Computed values

r²SCAN gives Sc3Li4Si4 [Immm] a calculated density of 2.568 g cm⁻³, a nearest-neighbor distance averaged over all atoms of 2.558 Å, a length of lattice vector a of 4.103 Å, a lattice parameter b of 6.388 Å, a lattice constant c of 13.57 Å and an average distance from the Li site to its 5 nearest neighbors of 2.473 Å. r²SCAN predicts that trigonal Ga3NSb2 [P3m1] has a calculated density of 5.645 g cm⁻³, a nearest-neighbor distance averaged over all atoms of 2.314 Å, a length of lattice vector a of 3.995 Å, a lattice constant c of 19.86 Å and an average distance from the Sb site to its 4 nearest neighbors of 2.588 Å. r²SCAN gives monoclinic Mg2HgO3 [P2/m] a calculated density of 7.269 g cm⁻³, a nearest-neighbor distance averaged over all atoms of 2.191 Å, a length of lattice vector a of 5.509 Å, a lattice parameter b of 3.150 Å, a lattice constant c of 7.826 Å and an angle between the a and c axes of the conventional cell of 90.25 degrees. r²SCAN predicts that monoclinic Pb3Hg2ZnTe6 [Cm] has a calculated density of 7.128 g cm⁻³, a nearest-neighbor distance averaged over all atoms of 2.817 Å, a length of lattice vector a of 22.35 Å, a lattice parameter b of 4.490 Å, a lattice constant c of 9.087 Å and an angle between the a and c axes of the conventional cell of 108.7 degrees. PBEsol gives monoclinic CdPb2SnS4 [C2/m] a calculated density of 6.789 g cm⁻³, a nearest-neighbor distance averaged over all atoms of 2.797 Å, a length of lattice vector a of 13.48 Å, a lattice parameter b of 4.053 Å, a lattice constant c of 7.028 Å and an angle between the a and c axes of the conventional cell of 99.70 degrees. r²SCAN predicts that cubic PdAu4Ag [F-43m] has a calculated density of 14.97 g cm⁻³, a nearest-neighbor distance averaged over all atoms of 2.854 Å, a length of lattice vector a of 7.633 Å and an average distance from the Au site to its 6 nearest neighbors of 2.699 Å. PBEsol gives CuPS3 [P-1] a calculated density of 2.959 g cm⁻³, a nearest-neighbor distance averaged over all atoms of 2.076 Å, a length of lattice vector a of 4.871 Å, a lattice parameter b of 8.255 Å and a lattice constant c of 11.11 Å. r²SCAN predicts that monoclinic HfTiMo2Si8 [P2] has a calculated density of 6.275 g cm⁻³, a nearest-neighbor distance averaged over all atoms of 2.526 Å, a length of lattice vector a of 4.730 Å, a lattice parameter b of 8.368 Å, a lattice constant c of 4.900 Å and an angle between the a and c axes of the conventional cell of 118.7 degrees. r²SCAN gives orthorhombic CaCoF5 [Immm] a calculated density of 3.165 g cm⁻³, a nearest-neighbor distance averaged over all atoms of 1.935 Å, a length of lattice vector a of 3.851 Å, a lattice parameter b of 6.508 Å, a lattice constant c of 8.124 Å and an average distance from the Co site to its 6 nearest neighbors of 1.902 Å. r²SCAN gives HfNbF6 [P4/mmm] (P4/mmm order with 33% unlike pairs) a calculated density of 4.549 g cm⁻³ and a nearest-neighbor distance averaged over all atoms of 2.034 Å. r²SCAN gives tetragonal TiVSi [P4/nmm] a calculated density of 4.877 g cm⁻³, a nearest-neighbor distance averaged over all atoms of 2.539 Å, a length of lattice vector a of 3.529 Å, a lattice constant c of 6.939 Å and an average distance from the Ti site to its 5 nearest neighbors of 2.594 Å. r²SCAN gives orthorhombic HfV2C2 [Immm] a calculated density of 8.400 g cm⁻³, a nearest-neighbor distance averaged over all atoms of 2.062 Å, a length of lattice vector a of 3.092 Å, a lattice parameter b of 3.992 Å, a lattice constant c of 9.748 Å and an average distance from the Hf site to its 4 nearest neighbors of 2.261 Å. r²SCAN gives Li2WF6 [P-31m] (P-31m order with 33% unlike pairs) a calculated density of 5.376 g cm⁻³, a nearest-neighbor distance averaged over all atoms of 2.001 Å, a length of lattice vector a of 5.742 Å and a lattice constant c of 6.744 Å. r²SCAN+D3(BJ) gives trigonal Ti4PtSe10 [P-3m1] a calculated density of 5.950 g cm⁻³, a nearest-neighbor distance averaged over all atoms of 2.542 Å, a length of lattice vector a of 3.581 Å, a lattice constant c of 29.56 Å and an average distance from the Pt site to its 6 nearest neighbors of 2.485 Å. r²SCAN gives CuCr5Se8 [F-43m] (+1.2% biaxial strain in the (001) plane) a calculated density of 5.486 g cm⁻³, a nearest-neighbor distance averaged over all atoms of 2.450 Å, a minimum first-shell coordination distance d_min of Cr of 2.441 Å, a distance from chromium to the furthest atom in its first coordination sphere of 2.561 Å and a relative change in the (001) interplanar spacing of -2.041 %. r²SCAN predicts that monoclinic Sn6Te5Se [C2/m] has a calculated density of 6.290 g cm⁻³, a nearest-neighbor distance averaged over all atoms of 3.103 Å, a length of lattice vector a of 7.727 Å, a lattice parameter b of 13.40 Å, a lattice constant c of 7.732 Å and an angle between the a and c axes of the conventional cell of 109.5 degrees. In the lab, PbCO3 (cerussite, aragonite type, Pnma) shows a density of 6.55 g/cm³ (specific gravity). HSE06 gives orthorhombic PbCO3 [Pmmn] a calculated density of 6.807 g cm⁻³, a nearest-neighbor distance averaged over all atoms of 1.531 Å, a length of lattice vector a of 5.317 Å, a lattice parameter b of 5.262 Å, a lattice constant c of 4.660 Å and an average distance from the Pb site to its 16 nearest neighbors of 2.952 Å. r²SCAN gives trigonal SrIrRhO6 [P-31m] a calculated density of 6.373 g cm⁻³, a nearest-neighbor distance averaged over all atoms of 2.014 Å, a length of lattice vector a of 5.260 Å and a lattice constant c of 10.41 Å. In experiments on Zr3Ga2 (P4/mbm), a = 7.349, c = 3.692 Å (diffraction). r²SCAN gives tetragonal Zr3Ga2 [P4/mbm] a calculated density of 6.889 g cm⁻³, a nearest-neighbor distance averaged over all atoms of 2.715 Å, a length of lattice vector a of 7.338 Å, a lattice constant c of 3.699 Å and a mean distance between the Zr site and its first-shell neighbors of 3.061 Å. r²SCAN predicts that orthorhombic KAlHf2O6 [Amm2] has a calculated density of 6.265 g cm⁻³, a nearest-neighbor distance averaged over all atoms of 2.017 Å, a length of lattice vector a of 7.916 Å, a lattice parameter b of 5.608 Å, a lattice constant c of 6.198 Å and an average distance from the Al site to its 5 nearest neighbors of 1.934 Å. r²SCAN predicts that tetragonal Rb2CdPbTe4 [I-42m] has a calculated density of 5.495 g cm⁻³, a nearest-neighbor distance averaged over all atoms of 3.102 Å, a length of lattice vector a of 8.968 Å, a lattice constant c of 7.522 Å and an average distance from the Pb site to its 4 nearest neighbors of 2.878 Å. PBEsol gives rhombohedral Ba3ZnSe4 [R-3c] a calculated density of 5.258 g cm⁻³, a nearest-neighbor distance averaged over all atoms of 2.828 Å, a length of lattice vector a of 9.443 Å, a lattice constant c of 19.46 Å and a mean distance between the Se site and its first-shell neighbors of 2.991 Å. When TaO2 (phase not stated) is measured, the density is 10 g/cm³ (tetragonal). r²SCAN predicts that monoclinic TaO2 [P2_1/c] has a calculated density of 10.11 g cm⁻³, a nearest-neighbor distance averaged over all atoms of 1.970 Å, a length of lattice vector a of 5.685 Å, a lattice parameter b of 4.852 Å, a lattice constant c of 5.689 Å and an angle between the a and c axes of the conventional cell of 116.9 degrees. PBEsol predicts that rhombohedral ZnBi2PbO6 [R3] has a calculated density of 9.259 g cm⁻³, a nearest-neighbor distance averaged over all atoms of 2.141 Å, a length of lattice vector a of 5.810 Å, a lattice constant c of 28.95 Å and an average distance from the Zn site to its 6 nearest neighbors of 2.137 Å. HSE06+D3 gives rhombohedral CGa4F6O [R3m] (at 1 GPa) a calculated density of 3.312 g cm⁻³, a nearest-neighbor distance averaged over all atoms of 1.700 Å and a mean distance between the F site and its first-shell neighbors of 1.787 Å. PBEsol gives tetragonal Hf4WIn3 [P4/mmm] a calculated density of 12.64 g cm⁻³, a nearest-neighbor distance averaged over all atoms of 2.949 Å, a length of lattice vector a of 3.308 Å, a lattice constant c of 14.92 Å and a mean distance between the Hf site and its first-shell neighbors of 3.099 Å. When PbTiO3 (P4mm) is measured, the density is 7.9 g/cm³ (single crystal). r²SCAN gives orthorhombic PbTiO3 [Amm2] a calculated density of 8.004 g cm⁻³, a nearest-neighbor distance averaged over all atoms of 1.989 Å, a length of lattice vector a of 3.907 Å, a lattice parameter b of 5.621 Å, a lattice constant c of 5.726 Å and a mean distance between the Pb site and its first-shell neighbors of 2.435 Å. r²SCAN gives Mo3Au5 [Cmmm] a calculated density of 15.60 g cm⁻³, a nearest-neighbor distance averaged over all atoms of 2.703 Å, a length of lattice vector a of 7.872 Å, a lattice parameter b of 8.605 Å, a lattice constant c of 4.001 Å and an average distance from the Mo site to its 12 nearest neighbors of 2.891 Å. r²SCAN predicts that orthorhombic Au2CdGeS4 [Pmn2_1] has a calculated density of 6.287 g cm⁻³, a nearest-neighbor distance averaged over all atoms of 2.297 Å, a length of lattice vector a of 7.872 Å, a lattice parameter b of 7.205 Å, a lattice constant c of 6.587 Å and an average distance from the Au site to its 4 nearest neighbors of 2.642 Å. r²SCAN+rVV10 gives PtWS4 [R-3m] a calculated density of 7.271 g cm⁻³, a nearest-neighbor distance averaged over all atoms of 2.403 Å, a length of lattice vector a of 3.393 Å, a lattice constant c of 34.86 Å and an average distance from the S site to its 3 nearest neighbors of 2.403 Å. r²SCAN predicts that YInOS2 [P4/nmm] has a calculated density of 4.886 g cm⁻³, a nearest-neighbor distance averaged over all atoms of 2.362 Å, a length of lattice vector a of 3.867 Å, a lattice constant c of 12.90 Å and a mean distance between the S site and its first-shell neighbors of 2.664 Å. PBEsol predicts that B6N5Sb [Cm] has a calculated density of 3.969 g cm⁻³, a nearest-neighbor distance averaged over all atoms of 1.575 Å, a length of lattice vector a of 19.81 Å, a lattice parameter b of 2.566 Å, a lattice constant c of 4.310 Å and an angle between the a and c axes of the conventional cell of 101.4 degrees.